DFT results

Hf2Zr2Pt3Au in Fmm2 by HSE03 → calculated band gap 0.00 eV
Pb2ScTaO6 in Pmm2 by hybrid DFT (HSE06) → calculated band gap 3.54 eV
stannite-type Cu₂CdSnSe₄, +6.75% [100]/[001] shear strain by hybrid DFT (HSE06) → calculated band gap 0.48 eV [lab value: unstrained Cu2CdSnSe4 (stannite, I-42m): band gap 0.94 eV (300 K, direct, average or recommended value)]
AgP₂VS₆ in P2/c by PBEsol+DMFT → calculated band gap 0.00 eV
Hf5MoCo4 in P4/mmm, +1.5% shear strain between [100] and [001] by DFT (LDA) → calculated band gap 0.00 eV
Ta₃PdAu₂ in P4/mmm by optB88-vdW → calculated band gap 0.00 eV
Bi2OS2 in P4/nmm, -0.75% biaxial strain in the (001) plane by HSE06+D3 → calculated band gap 1.32 eV [lab value: unstrained Bi2OS2 (tetragonal layered, CeOBiS2 type, P4/nmm): band gap 0.99 eV (powder, diffuse reflectance)]
SrMg₂Au₂Sn₂ in R3̄m by rMS-RPBEl → calculated band gap 0.00 eV
Sn₃WSe₈ in R3̄m by hybrid DFT (HSE06) → calculated band gap 0.00 eV
Cd3ZnS4 in P-43m by DD-r2SCANH → calculated band gap 2.75 eV
FrRb₂TaTe₄ in I4̄2m by DSH → calculated band gap 2.79 eV
Cu₂InGa₄ in C2/m, with the lattice vectors of Ag₂InGa₄ by DFT-PBEsol → calculated band gap 0.00 eV
cubic Hf₃N₄ by DFT-PBEsol → calculated band gap 1.02 eV [lab value: band gap 1.8 eV (cubic Th3P4 type, nearly direct; spectroscopy combined with theory, soft X-ray spectroscopy)]
ScRhGe in P6̄2m, +1.6% uniaxial strain parallel to [112̄0] by hybrid DFT (HSE06) → calculated band gap 0.00 eV
β-MgMoO₄ in C2/m by r2SCANh → calculated band gap 5.10 eV [lab value: band gap 4.97 eV (single crystal, optical absorption edge)]
GaAlN₂ in Cm, under biaxial strain of -0.75% in the (100) plane by DFT (r2SCAN) → calculated band gap 3.58 eV
Ge₄P₅N₃ in R3, with the lattice vectors of Sn₄P₅N₃ by DFT (r2SCAN) → calculated band gap 0.00 eV
Li₂Sn₃PbTe₆ in C2/m, with the lattice vectors of Li₂Sn₃GeTe₆ by TASK → calculated band gap 0.00 eV
NbWIrCu in Pmm2 by HSEsol → calculated band gap 0.00 eV
In2Ga3P4As in Cm by evGW@r2SCAN → calculated band gap 1.89 eV
H4MnO2Cl2 in C2/m, +3% uniaxial strain along [001], other dimensions held by hybrid DFT (HSE06) (remark: not the ground state) → calculated band gap 5.04 eV
Ag₆SbPS₆ in R3 by DFT-PBEsol → calculated band gap 0.85 eV
ScSnH₅ in Immm by DFT-PBEsol → calculated band gap 0.00 eV
LuIn3C3 in P63/mmc by optB86b-vdW → calculated band gap 0.30 eV
RaMnTeO₆ in P312, under an applied pressure of 6 GPa by hybrid DFT (HSE06) → calculated band gap 3.77 eV
BaAuCu₂ in R3̄m by r2SCAN+rVV10 → calculated band gap 0.00 eV
Sr2Zn4Ga3Sn in P-4m2 by DFT (r2SCAN) → calculated band gap 0.00 eV
stannite Cu₂HgSiTe₄ in I4̄2m, under an applied pressure of 3 GPa by TASK → calculated band gap 0.64 eV
BaVF6 in R-3 by DFT-PBEsol → calculated band gap 0.00 eV
Ga₅P₄Sb in R3m, with the lattice vectors of Al₅P₄Sb by hybrid DFT (HSE06) → calculated band gap 0.59 eV
CdAl2Te4 in P-42m, on the lattice of ZnAl2Te4 by SCAN0 → calculated band gap 3.05 eV
SiO₂ in I4₁/amd, +1% uniaxial strain parallel to [100] by SCAN+rVV10 → calculated band gap 6.33 eV [lab value: unstrained SiO2 (α-quartz, P3121): band gap 8.9 eV]